DFT results

When RbNbF3 (space group Pm-3m) is calculated with r2SCAN meta-GGA, the cell volume per atom is 16.9 Å3/atom. When Gd₂Ru₃Ir₂Ga₉ (space group I4/mmm) is calculated with r2SCAN meta-GGA, the cell volume per atom is 16.0 Å3/atom. We ran r2SCAN+U+rVV10 on Mn₃W₂Br₁₂ (space group P3) and found that its cell volume per atom is 28.0 Å3/atom. We ran r2SCAN meta-GGA on Na₄PuO₅ (space group I4/m) and found that its cell volume per atom is 12.8 Å3/atom. We ran r2SCAN+rVV10 on Tl₄Pb₃Te₂Se₃ (space group R3̄m) and found that its cell volume per atom is 32.5 Å3/atom. When BaZn(CO₃)₂ (space group R3̄) is calculated with r2SCANh, the cell volume per atom is 12.3 Å3/atom. When Ce4NiPbSb3 (space group Immm) is calculated with r2SCAN meta-GGA, the cell volume per atom is 30.8 Å3/atom. We ran r2SCAN meta-GGA on BaZnAl (space group P6̄m2) and found that its cell volume per atom is 30.0 Å3/atom. When CaYRu₄ (space group P6₃mc) is calculated with DFT (PBE), the cell volume per atom is 17.8 Å3/atom. When MgMnF₃ (space group Pm3̄m) is calculated with r2SCAN+U, the cell volume per atom is 12.8 Å3/atom. We ran r2SCAN+rVV10 on PbEuTe₂ (space group P4/mmm) and found that its cell volume per atom is 34.6 Å3/atom. When CsAg₃O₂ (space group P3̄m1) is calculated with r2SCAN+rVV10, the cell volume per atom is 23.3 Å3/atom. When HoWC2 (space group Pnma) is calculated with DFT (PBE), the cell volume per atom is 12.9 Å3/atom. We ran r2SCAN meta-GGA on RhPdBi₄ (space group Cm) and found that its cell volume per atom is 25.6 Å3/atom. When Cs2HfP2 (space group Ibam) is calculated with DFT (PBE), the cell volume per atom is 38.2 Å3/atom. We ran r2SCAN+rVV10 on PtSnTe (space group P21/c) and found that its cell volume per atom is 24.0 Å3/atom. When Ag₂Ba₃O₅Br (space group P4/mmm) is calculated with r2SCAN+rVV10, the cell volume per atom is 19.2 Å3/atom. We ran r2SCAN meta-GGA on Fe₃Si₂O₆(OH)₃ (space group P31m) and found that its cell volume per atom is 10.5 Å3/atom. We ran r2SCAN+rVV10 on SrSiAs₂ (space group I4̄2d) and found that its cell volume per atom is 25.0 Å3/atom. We ran r2SCAN meta-GGA on MnVMoO6 (space group Pc) and found that its cell volume per atom is 10.4 Å3/atom. When LuB2O4F (space group Amm2) is calculated with r2SCAN meta-GGA, the cell volume per atom is 12.3 Å3/atom. When CrPt (space group P4/mmm) (no spin) is calculated with DFT (PBE), the cell volume per atom is 13.6 Å3/atom. When K2PdI4 (space group P4/mmm) is calculated with r2SCAN+rVV10, the cell volume per atom is 40.5 Å3/atom. We ran r2SCAN meta-GGA on EuHg₂ (space group P6/mmm) and found that its cell volume per atom is 26.6 Å3/atom. Measurements on it find a volume of 26.42 Å³/atom (diffraction). We ran r2SCAN meta-GGA on KBeH₃ (space group Pm3̄m) and found that its cell volume per atom is 9.3 Å3/atom. Measurements on KBeH3 (P21/c) find a volume of 16.82 Å³/atom (diffraction). When AgBiTe₂ (space group R3m) is calculated with r2SCAN+rVV10, the cell volume per atom is 31.6 Å3/atom. Experimentally, AgBiTe2 (P-3m1) has a volume of 29.89 Å³/atom (diffraction). We ran r2SCAN meta-GGA on CsK4I5 (space group Pmma) and found that its cell volume per atom is 56.1 Å3/atom. We ran r2SCAN+U on Ba₂BiCoO₆ (space group P4₂/mnm) and found that its cell volume per atom is 14.1 Å3/atom. When LiLuGe₂O₆ (space group P3̄1c) is calculated with r2SCAN meta-GGA, the cell volume per atom is 10.1 Å3/atom. When MnPdTe₄ (space group C2/m) is calculated with r2SCAN+rVV10, the cell volume per atom is 25.4 Å3/atom. We ran r2SCAN meta-GGA on SrCdGe (space group Pnma) and found that its cell volume per atom is 25.6 Å3/atom. We ran r2SCAN meta-GGA on LiScS₂ (space group R3̄m) and found that its cell volume per atom is 18.0 Å3/atom.